AlPrGe in No. 109 by r²SCAN -> incompressibility 81 GPa; vs measured: bulk modulus = 81.4 GPa (synchrotron powder XRD in a diamond anvil cell)
Tl2O3 in No. 167 by r²SCAN -> incompressibility 130 GPa; vs measured: Tl2O3 (cubic bixbyite-type, Ia-3): bulk modulus = 156 GPa (300 K, high-pressure angle-dispersive powder XRD)
Mg3BiSb in P3m1 by r²SCAN -> incompressibility 43 GPa
PdK2O2 in No. 71 by r²SCAN -> incompressibility 64 GPa
Pb3In3Au4 in No. 156 by r²SCAN -> incompressibility 68 GPa
YPdAu2 in Pmmn by r²SCAN -> incompressibility 126 GPa
Y5Te7 in C2/m by r²SCAN+rVV10 -> incompressibility 55 GPa
B6As in R-3m by r²SCAN -> incompressibility 191 GPa; vs measured: bulk modulus = 150 GPa (powder, 300 K, synchrotron X-ray diffraction in a diamond anvil cell)
Bi2Hg in No. 164 by GGA-PBEsol -> incompressibility 32 GPa
Sc3SiSe2 in No. 71 by r²SCAN -> incompressibility 84 GPa
BiInO4 in P21/c by r²SCAN -> incompressibility 152 GPa
Al2SiTe in No. 122 by r²SCAN+rVV10 -> incompressibility 60 GPa
CuSb in No. 194 by r²SCAN -> incompressibility 93 GPa
ScBaO3 in No. 221 by r²SCAN -> incompressibility 127 GPa
AgSbTe2 in No. 123 by r²SCAN+rVV10 -> incompressibility 60 GPa; vs measured: AgSbTe2 (rocksalt (B1), disordered Ag/Sb, Fm-3m): bulk modulus = 45 GPa (powder, 300 K, high-pressure X-ray diffraction)
MnFeB2 in Pmc21 by r²SCAN -> incompressibility 192 GPa
TaCu2LaBa2O8 in No. 123 by r²SCAN -> incompressibility 140 GPa
WV4Ti in No. 216 by r²SCAN -> incompressibility 203 GPa
Ca3Ga4O9 in Cmm2 by r²SCAN -> incompressibility 104 GPa
K2SO3 in No. 164 by r²SCAN -> incompressibility 34 GPa
AlMg2CuS4 in No. 121 by r²SCAN -> incompressibility 71 GPa
HgSrNa in No. 62 by r²SCAN+rVV10 -> incompressibility 23 GPa
KNbO8P2 in No. 14 by r²SCAN -> incompressibility 33 GPa
Gd2AsO5 in No. 2 by r²SCAN -> incompressibility 78 GPa